Computed values

DFT (LDA) run on monoclinic ZrCl4 (P2/c), (010) plane strained biaxially by -0.75% finished: calculated smallest direct gap = 3.461 eV
SevenNet-l3i5 (machine-learned potential) run on Cs3ZnCl5 (I4/mcm), +1.5% uniaxial strain along [100] finished: volume = 36.7 Å³ per atom; vs measured: unstrained Cs3ZnCl5 (I4/mcm): volume = 34.39 Å³/atom (292 K, diffraction)
DFT-PBE run on rhombohedral HgCdSeTe (R3m), fixed HgZnSeTe cell (remark: doubtful) finished: elastic constant C44 = 7.52 GPa, Poisson's ratio (Hill average) = 0.433, longitudinal speed of sound in a polycrystal = 3.190 km/s, transverse speed of sound in a polycrystal = 1.097 km/s, elastic Debye temperature = 119.5 K
DFT-PBE run on Cd5Zn3S8 (Cm) finished: hole mass (harmonic mean over directions) = 0.352 m_e
DFT-r2SCAN run on tetragonal ordered Hf0.5Ti0.5O2 (P-4m2), 3 GPa (remark: doubtful) finished: electron effective mass = 1.17 electron masses
DFT-PBEsol run on tetragonal In3GaAl2Sb6 (P-4m2), (001) plane strained biaxially by -1% finished: lowest optical phonon at the zone centre (negative if imaginary) = 32.14 cm⁻¹
r2SCAN+rVV10 run on trigonal Ge2Sc2O5 (P-3m1) finished: formation energy = -2.28 eV per atom
DFT-PBEsol run on monoclinic CoFe (C2/m) finished: magnetic moment = 2.14 μB per atom; vs measured: CoFe (ordered CsCl type, Pm-3m): saturation moment per atom = 2.5 μB (298 K, atomically ordered, approximate value)
DFT-PBE run on rhombohedral ordered Ga0.5Al1.5O3 (R32), R32 site ordering, fraction of unlike pairs = 50% finished: energy relative to the R3 order = 7.438 meV/atom
DFT (LDA) run on orthorhombic TiW (Cmmm) finished: lattice constant a = 3.117 Å, lattice constant b = 4.509 Å, lattice constant c = 4.348 Å, density = 12.60 g/cm³, mean distance to the nearest neighbour = 2.675 Å
PET-OMat-S (machine-learned potential) run on monoclinic AlScInN3 (C2/m), C2 site ordering, fraction of unlike pairs = 57% finished: bulk modulus = 199 GPa
PET-OMat-S (machine-learned potential) run on tetragonal TiIn (P4/mmm), fixed TiAl cell (remark: without LO-TO splitting) finished: highest zone-center phonon = 312 cm⁻¹
GFN1-xTB (tight binding) run on rocksalt InN (Fm-3m) finished: shear modulus (Hill average) = 71.58 GPa, Young's modulus (Hill average) = 179.8 GPa, elastic constant C11 = 285.3 GPa, elastic constant C12 = 41.55 GPa, elastic constant C44 = 49.37 GPa
DFT-PBEsol run on tetragonal ErCoMnSi2 (I-4m2) (remark: not the ground state) finished: formation energy = -0.69 eV per atom
MACE-MPA-0 (machine-learned potential) run on rhombohedral Sc2BiNiO6 (R3) finished: shear modulus (Hill average) = 62.12 GPa, Young's modulus (Hill average) = 164.1 GPa, elastic constant C11 = 246.3 GPa, elastic constant C12 = 128.3 GPa, elastic constant C13 = 105.4 GPa, elastic constant C33 = 211.1 GPa
DFT-PBEsol run on C15 TiCo2, +3% axial strain in the [001] direction finished: density of states at the Fermi level = 1.485 states/eV per atom, energy relative to the unstrained cell = 7.666 meV/atom, uniaxial stress, positive in tension = 7.347 GPa
DFT-r2SCAN run on Y2ScGaN4 (R-3m), -4.5% uniaxial strain along [1-100] (remark: doubtful) finished: electron effective mass = 0.41 electron masses
SevenNet-0 (machine-learned potential) run on rhombohedral NaAgNb2O6 (R3) finished: shear modulus (Hill average) = 30.40 GPa, Young's modulus (Hill average) = 83.31 GPa, elastic constant C11 = 174.0 GPa, elastic constant C12 = 86.30 GPa, elastic constant C13 = 70.48 GPa, elastic constant C33 = 162.3 GPa
DFT-PBE run on tetragonal BaTi2SnS6 (P4/mmm), 0.5 GPa finished: lattice constant a = 4.794 Å, lattice constant c = 9.505 Å, density = 4.136 g/cm³, mean distance to the nearest neighbour = 2.574 Å, shortest distance from S to its first shell of neighbours = 2.348 Å, longest distance from S to its first shell of neighbours = 2.404 Å
DFT-PBE run on tetragonal Cr8PdGe2Sb4 (I-42m) finished: formation energy = 0.17 eV per atom
DFT-HSE06 run on tetragonal RbPb2I5 (I4/mcm), (110) plane strained biaxially by +2.25% finished: calculated smallest direct gap = 2.713 eV
DFT-PBEsol run on orthorhombic FeVO4 (Immm) (remark: doubtful: it includes the strain energy of another functional's geometry) finished: formation energy = -1.89 eV per atom; vs measured: FeVO4 (P-1): formation enthalpy = -277.72 kcal/mol (298 K)
DFT-PBE run on TaNbC (Pm) finished: calculated band gap = 0.00 eV
GW (G0W0@PBE) run on trigonal CaCd2P2 (P-3m1) finished: calculated band gap = 1.45 eV; vs measured: band gap = 1.58 eV (powder, photoluminescence)